Calculated properties

According to HSE06+D3(BJ), WMoS₄ in P-6m2 (-2% uniaxial strain along [11-20]) has a calculated minimum direct energy gap of 2.031 eV. When unstrained WMoS4 (alloy, P63/mmc) is measured, the smallest direct gap is 1.85 eV (photoluminescence). At the PBE0 level, Cd₂Hg₅Te₇ in R3m shows a calculated minimum direct energy gap of 0.699 eV. According to DSH, Cu3VS2Te2 in Cmm2 has a calculated minimum direct energy gap of 1.734 eV. According to r2SCAN+D3(BJ), BaYCuS₃ in Cmcm (+3.38% shear strain between [001] and [010]) has a calculated minimum direct energy gap of 1.581 eV. According to DFT-PBEsol, CdHgZn₂S₄ in I-4 (on the lattice of CdHgZn2Se4) has a calculated minimum direct energy gap of 0.614 eV. At the WC level, Sc₂S₃ (scandium(III) sulfide) in C2/m (-2.25% uniaxial strain along [010]) shows a calculated minimum direct energy gap of 1.135 eV. In experiments on unstrained Sc2S3 (Fddd), the band gap is 2.78 eV. At the DFT-HSE06 level, KNaSnF₆ in P312 (on the lattice of KNaTiF6) shows a calculated minimum direct energy gap of 8.143 eV. At the DFT-HSE06 level, CdMg₂S₂Se in R3m shows a calculated minimum direct energy gap of 2.573 eV and a reciprocal of the direction-averaged inverse hole effective mass of 0.477 m_0. According to DFT-PBEsol, In₂AlGaS₆ in P1 (on the lattice of In2AlGaSe6) has a calculated minimum direct energy gap of 1.583 eV. According to r2SCAN0, RbHgBiBr₃Cl₃ in P1 has a calculated minimum direct energy gap of 4.917 eV. At the HSE06+D3 level, As₂S₂Se in R-3m shows a calculated minimum direct energy gap of 1.456 eV. At the DFT-r2SCAN level, pretulite (scandium phosphate) shows a calculated minimum direct energy gap of 5.421 eV. At the revPBE0 level, ZnGaNO in Pmc2₁ (on the lattice of ZnAlNO) shows a calculated minimum direct energy gap of 3.677 eV. According to DD-r2SCANH, 33R-silicon carbide (-0.5% biaxial strain in the (11-20) plane) has a calculated minimum direct energy gap of 4.413 eV. Measurements on unstrained SiC (3C, F-43m) find a smallest direct gap of 6.0 eV (298 K). According to DD-PBE0, MgSeO₄ (magnesium selenate) in I-4 has a calculated minimum direct energy gap of 9.481 eV. According to DFT (LDA), GaAl₃P₂As₂ in Amm2 (at 6 GPa) has a calculated minimum direct energy gap of 1.253 eV. According to DFT-r2SCAN, TlSbCl₆ in C2/m has a calculated minimum direct energy gap of 2.423 eV. At the DFT-HSE06 level, MgMoSe₄ in C2/c (+1.5% biaxial strain in the (010) plane) shows a calculated minimum direct energy gap of 0.593 eV. According to DFT-HSE06, AlN (aluminum nitride) in P4₂/mnm (-3% uniaxial strain along [110]) has a calculated minimum direct energy gap of 5.304 eV. In experiments on AlN (F-43m), the smallest direct gap is 5.93 eV (film, spectroscopic ellipsometry). According to DD-r2SCANH, Cs₂AuF in Cmcm has a calculated minimum direct energy gap of 1.120 eV. According to DD-r2SCANH, Y₂ScCu₃O₆ in C2/m has a calculated minimum direct energy gap of 4.432 eV. At the DFT-HSE06 level, chalcostibite CuSbS2 in Pnma shows a calculated minimum direct energy gap of 1.700 eV. Experimentally, it has a smallest direct gap of 1.6 eV (300 K, optical absorption). According to MN15, Mg₂Cd₃S₅ in R3m (-0.75% biaxial strain in the (0001) plane) has a calculated minimum direct energy gap of 4.030 eV. At the DFT-HSE06 level, Sr₂Ca₂SbBiO in I4mm shows a calculated minimum direct energy gap of 1.532 eV. At the DFT-r2SCAN level, CdZn₂S₂Se in Imm2 shows a calculated minimum direct energy gap of 1.741 eV. According to DFT-HSE06, R-phase bismuth ferrite (+2% biaxial strain in the (10-10) plane) has a calculated minimum direct energy gap of 3.670 eV, a maximum local spin moment of 4.056 Bohr magnetons, an energy difference ΔE with respect to the unstrained lattice of 3.245 meV atom⁻¹ and a direction-averaged in-plane stress σip (positive for tension) of 1.915 GPa. As measured, unstrained BiFeO3 (R3c) has an ordered moment of 3.8 μB (for Fe, approximate). According to HSE06+D3(BJ), GeTe₂ (germanium ditelluride) in P2₁/c has a calculated minimum direct energy gap of 0.969 eV. According to DSH, In2Sb2S3Se3 in R3m (+1% biaxial strain in the (0001) plane) has a calculated minimum direct energy gap of 1.451 eV. At the DFT-HSE06 level, Be₂SnGeSb₂As₂ in C2 shows a calculated minimum direct energy gap of 0.821 eV and a reciprocal of the direction-averaged inverse hole effective mass of 0.149 m_0. At the DFT-HSE06 level, HgS (mercury sulfide) in Pmmn (on the lattice of HgSe) shows a calculated minimum direct energy gap of 0.774 eV. Measurements on unstrained HgS (cinnabar (alpha), P3121) find a band gap of 2.1 eV (direct). At the DFT-PBEsol level, HfSiO4 in I41/amd (+3% biaxial strain in the (001) plane, other dimensions held) shows a calculated minimum direct energy gap of 5.292 eV. At the HSE06+D3(BJ) level, N₂SeS₂O₂ in C2/c (at 1 GPa) shows a calculated minimum direct energy gap of 2.401 eV.